C12H26S2 (P-1): calculated and measured properties

Volume. Calculations give 7.92 Å³/atom with r²SCAN+rVV10. In the lab it is 8.85 Å³/atom (296 K, diffraction).